First-principles data

spinel CdIn2O4 in Fd-3m
functional: DD-RSH-CAM with spin-orbit coupling
calculated Eg: 3.61 eV

AgSCN in R3m
functional: HSE06
calculated Eg: 3.38 eV
lab value: AgSCN (C2/c): band gap 3.4 eV (powder, nanostructure, diffuse reflectance)

ZrGd2O5 in Cmcm
functional: HSE06
calculated Eg: 5.48 eV

NiKSbO4 in C2
functional: r2SCAN+U
calculated Eg: 2.74 eV

V6O11 in P-1
functional: r2SCAN
calculated Eg: 0.00 eV

Y3Te4 in R3m
functional: vdW-DF-cx
calculated Eg: 0.00 eV

tetragonal garnet calcium metagermanate
functional: r2SCANh
calculated Eg: 4.44 eV

Zn2Cd2Te3Se in C2
functional: r2SCANh
calculated Eg: 1.83 eV

chalcopyrite magnesium germanium diphosphide
functional: an optimally tuned hybrid with spin-orbit coupling
calculated Eg: 2.24 eV
lab value: MgGeP2 (sphalerite, F-43m): band gap 2.0 eV

GeSiS3 in P21/c
functional: HSE06
calculated Eg: 3.09 eV

W2FeLi2O8 in P-1
functional: r2SCAN+U
calculated Eg: 2.27 eV

BaGa2As2 in P2/m
functional: HSE06
calculated Eg: 0.50 eV

AlTbH6 in R-3
functional: HSE06
remark: 4f levels left out
calculated Eg: 3.08 eV

AgBe2GaS4 in I-42m
functional: HSE06
calculated Eg: 3.52 eV

zinc iodate in P21
functional: r2SCAN+U
calculated Eg: 3.72 eV
lab value: band gap 3.9 eV (powder, optical absorption edge)

ZnNi3 in I4/mmm
functional: r2SCAN
calculated Eg: 0.00 eV

Al4Co2Mn in R-3m
functional: r2SCAN
calculated Eg: 0.00 eV

Fe7Ge in Fm-3m
functional: r2SCAN
calculated Eg: 0.00 eV

CaCd2Se3 in Imm2
functional: r2SCAN+rVV10
calculated Eg: 1.88 eV

HfZnO3 in R-3c
functional: PBE0
calculated Eg: 5.94 eV

Cu2S3 in Fdd2
functional: TASK
calculated Eg: 1.09 eV

wolframite indium orthoniobate
functional: r2SCANh
calculated Eg: 4.67 eV

hexagonal antiperovskite Ba3SbN in P63/mmc
functional: HSE06
calculated Eg: 1.42 eV

PtSrSb2 in Cmcm
functional: r2SCAN+rVV10
calculated Eg: 0.00 eV

Mg3ZnS4 in P-43m
functional: DD-RSH-CAM with spin-orbit coupling
calculated Eg: 5.07 eV

strontium samarium oxide in Fd-3m
functional: DD-RSH-CAM
remark: 4f levels left out
calculated Eg: 6.58 eV

gold(III) phosphate in C2/c
functional: DD-r2SCANH with spin-orbit coupling
calculated Eg: 4.71 eV

PbRb2O3 in Cmc21
functional: r2SCAN+rVV10
calculated Eg: 1.90 eV

GeSi7O16 in Immm
functional: r2SCAN
calculated Eg: 5.49 eV

Zn2GeS4 in I-42m
functional: HSEsol
calculated Eg: 3.64 eV

GaAgTeSe in I212121
functional: an optimally tuned hybrid with spin-orbit coupling
calculated Eg: 1.42 eV

Ag3SbS4 in Pmn21
functional: HSE06
calculated Eg: 1.19 eV